* L10 AgAu(101) surface, film 12.0 angstroms in thickness: PBEsol work function 4.9 eV
* C40 TaSi2 (P6222), (0001) surface, 8.8 Å film: PBE work function 4.2 eV [lab value: TaSi2 (P6222): work function = 4.71 eV (298 K)]
* WMo2Si6 (Immm), (001) surface, 14.4 Å film: PBEsol work function 4.9 eV
* orthorhombic ReMoS2Te2(110) surface (Imm2, No. 44), film 5.1 angstroms in thickness: rev-vdW-DF2 work function 4.8 eV
* Ag3Zn (Pm-3m), (111) surface, 4.6 Å film: PBEsol work function 4.7 eV
* rock-salt HfN(001) surface (Fm-3m, No. 225), film 6.8 angstroms in thickness: r²SCAN work function 2.2 eV [lab value: HfN (Fm-3m): work function = 3.7 eV]
* tetragonal WNbTaC3(110) surface (I4mm, No. 107), film 6.6 angstroms in thickness: LDA work function 4.1 eV
* PbSn4Se5 (I4/mmm), (100) surface, 6.3 Å film: HSE03 work function 4.4 eV
* GaInSeTe, neutral In monovacancy (V_In) in a sheet, 36-atom simulation cell: r2SCAN+rVV10 (remark: doubtful) work function 5.3 eV
* TiVO4 (Cmmm), (100) surface, 12.9 Å film: PBE work function 5.6 eV
* Ni2LaSi2, thin (100)-oriented layer, film thickness ~8 Å, plane indexed on the ordered lattice, Sr replacing the outermost La atoms: r2SCAN+rVV10 work function 3.7 eV
* trigonal HfSeTe (P3m1, No. 156), 2D slab, 4 ML: PBE+D3(BJ) (remark: doubtful) work function 4.9 eV
* hexagonal close-packed Ag(10-10) surface, film 9.9 angstroms in thickness: revPBE work function 4.1 eV [lab value: Ag (Fm-3m): work function = 4.7 eV (mean of literature values)]
* Pt2Mo-type Ni2V(001) surface (Immm, No. 71), film 3.8 angstroms in thickness: PBE work function 5.0 eV
* Ag3Pd, thin (100)-oriented layer, roughly 10 Å in thickness, outermost Pd sites occupied by Cd: PBEsol work function 4.3 eV
* monoclinic Ag3Au(001) surface (C2/m, No. 12), film 9.8 angstroms in thickness: PBE work function 4.7 eV
* VWSi4 (C2/m), (110) surface, 8.9 Å film: PBE work function 4.9 eV
* CoRuSi2, thin (001)-oriented layer, roughly 9 Å in thickness, outermost Ru sites occupied by Ir: PBEsol work function 4.7 eV
* rhombohedral AuInSb2(11-20) surface (R3m, No. 160), film 9.0 angstroms in thickness: PBEsol work function 4.6 eV
* Ta3Mo2 (Fmmm), (010) surface, 9.2 Å film: BLYP work function 3.9 eV
* MgZnAsCl (P3m1), sheet, 2 layers: r2SCAN+D3(BJ) (remark: doubtful) work function 2.2 eV
* SrFe2As2, (101) film, about 8 Å thick, with Bi for the outermost As: PBE work function 4.2 eV
* monoclinic NiPdSi2(010) surface (P2_1/m, No. 11), film 6.7 angstroms in thickness: r²SCAN work function 4.7 eV
* 2H-TaS2 (P6_3/mmc, No. 194), 2D slab, 1-layer-thick film: PBE work function 6.0 eV [lab value: TaS2 (P63/mmc): work function = 5.6 eV]
* NbCrGe (P-62m), (10-10) surface, 11.6 Å film: PBEsol (remark: doubtful) work function 4.4 eV
* trigonal Sn2ZnNi(10-10) surface (P-3m1, No. 164), film 7.3 angstroms in thickness: PBE work function 4.2 eV
* In2Au3Sb5 (R3m), (11-20) surface, 6.7 Å film: PBEsol work function 4.5 eV
* TaMo3Se8, neutral Se vacancy (site 4 of 4) in a sheet, 36-atom cell: r²SCAN (remark: doubtful) work function 5.6 eV
* cubic SrSi2(001) surface (P4_132, No. 213), film 9.7 angstroms in thickness: PBEsol work function 3.6 eV
* monoclinic Ni2GeSi(010) surface (P2_1/m, No. 11), film 3.4 angstroms in thickness: PBE work function 4.5 eV
* NbW2Mo3 (C2/m), (100) surface, 9.5 Å film: PBEsol work function 4.2 eV
* hexagonal WN2(11-20) surface (P6_3/mmc, No. 194), film 4.4 angstroms in thickness: PBE work function 3.9 eV